| Crystal | Space group | System | Theory | Remark | Computed E_gap [eV] | experiment |
|---|---|---|---|---|---|---|
| Ti2W2Co2CuPt | Fmmm | - | hybrid DFT (HSE06) | - | 0.00 | - |
| Pt3Se4Te2 | P3m1 | at p = 0.5 GPa | HSE06+D3(BJ) | - | 0.00 | - |
| MnCo2Zn4 | R-3m | - | hybrid DFT (HSE06) | - | 0.00 | - |
| aluminum thiophosphate (AlPS4) | I-4 | under biaxial strain of +0.5% in the (001) plane | DFT (r2SCAN) | - | 2.80 | - |
| delafossite silver aluminate | R-3m | - | vdW-DF | - | 1.33 | optical gap = 3.6 eV (powder, diffuse reflectance) |
| GaSb4As5 | Cm | - | AM05 | - | 0.88 | - |
| In2Sn2IBr5 | Cm | - | hybrid DFT (HSE06) | - | 2.40 | - |
| cubic perovskite BaNbO3 | Pm-3m | - | HISS | - | 0.00 | - |
| V6PtCd | Pm-3 | in the V6PtIn lattice | hybrid DFT (HSE06) | - | 0.00 | - |
| silicon (Si) | P2_1/m | at p = 4 GPa | r²SCAN0 | - | 1.54 | Si (diamond cubic, Fd-3m) at ambient pressure: band gap = 1.17 eV (0 K, literature experimental gap versus temperature) |
| Zn2GeSiP4 | I-4 | in the Zn2GeSiAs4 lattice | DFT-PBEsol | - | 0.95 | - |
| InAl2P3 | I-4m2 | at 2 GPa | mTASK | - | 2.70 | - |
| YNiBi | P6_3/mmc | - | DFT (LDA) | - | 0.00 | - |
| Mg2CdZn2Te5 | I-4m2 | - | PBE0-1/3+SOC | - | 3.18 | - |
| Ga3AlSb3As | Cm | - | DFT (r2SCAN) | - | 0.15 | - |
| monoclinic Cu2SiS3 | Cc | (001)-plane biaxial strain: +3%, cell clamped out of plane | B3LYP | - | 2.60 | unstrained Cu2SiS3 (Cc): band gap = 2.56 eV (powder) |
| Cs2SbOF5 | I4mm | - | HSEsol | - | 4.98 | - |
| K4PtP2S8 | P-1 | - | GW (G0W0@r²SCAN) | - | 4.02 | - |
| rock-salt cadmium sulfide | - | under biaxial strain of +0.5% in the (110) plane | v2-sregTM | - | 0.65 | unstrained CdS (wurtzite, zincblende): band gap = 2.42 eV (300 K, direct) |
| HfTiSe2Te2 | Pm | under biaxial strain of +0.5% in the (100) plane | r²SCAN+rVV10 | - | 0.00 | - |
| cuprite (cuprous oxide) | - | uniaxial [111] strain of +2.25% | hybrid DFT (HSE06) | - | 2.02 | unstrained Cu2O (Pn-3m): band gap = 2.0 eV (bulk) |
| scandium(III) sulfide (Sc2S3) | C2/m | - | hybrid DFT (HSE06) | - | 1.92 | Sc2S3 (Fddd): band gap = 2.78 eV |
| SOI2 | P2_1/m | in the SOBr2 lattice | DD-RSH-CAM | - | 1.62 | - |
| MoCl6 | P-31m | at p = 2 GPa | PBE0 | - | 2.43 | - |
| carbonyl sulfide (COS) | R3m | - | DSH | - | 8.66 | - |
| FeRu2Al | R-3m | - | hybrid DFT (HSE06) | - | 0.00 | - |
| ZnCd3SSe2Te | Cm | +3% uniaxial strain along [010], other dimensions held | TASK | - | 1.85 | - |
| Ga3B4P7 | I-4m2 | at p = 1.5 GPa | hybrid DFT (HSE06) | - | 1.08 | - |
| ordered Mg0.75Hg0.25O | P-43m | - | DD-PBE0 | - | 3.02 | - |
| Zn2SbTe | Amm2 | in the Cu2SbTe lattice | hybrid DFT (HSE06) | - | 0.00 | - |
| CsSnGaF6 | P1 | uniaxial [001] strain of -2.4% | CAM-B3LYP | doubtful: this method may have relaxed the cell to another structure than the given one | 8.60 | - |
| MnZn3Te4 | P-42m | under biaxial strain of +1.6% in the (110) plane | hybrid DFT (HSE06) | - | 2.06 | - |